First-principles data

Crystal; Symmetry; observed; Functional; Mean atomic volume [Å3/atom]
MgLi4Se3; Imm2, #44; -; HSE06; 20.5
BaFe2O4·H2O; Cm, #8; -; r2SCAN+rVV10; 12.0
Na2CO3; P63/mcm; Na2CO3 (C2/m): volume 11.56 Å³/atom (295 K, diffraction); PBE; 11.3
Nd3CNCl2; R3m; -; r2SCAN+rVV10; 22.0
ReCoO4; Cmmm, #65; -; r2SCAN+U+rVV10; 10.6
CoTlF4; P4/mbm, #127; -; r2SCAN+U; 14.9
FePbSbBr7; P-1, #2; -; r2SCAN+rVV10; 31.5
Be2Co; I4/mmm, #139; -; PBE; 8.4
GaScLa2O6; P21/c, #14; -; r2SCANh; 12.5
MnF3 (manganese trifluoride); P21/c, #14; MnF3 (C2/c): volume 12.55 Å³/atom (diffraction); r2SCAN+U; 13.0
FeBa3N3; P63/m, #176; -; r2SCAN+rVV10; 22.0
Fe4Sr4O11; P4/mmm, #123; Fe4Sr4O11 (Cmmm): volume 12.17 Å³/atom (diffraction); r2SCAN; 11.9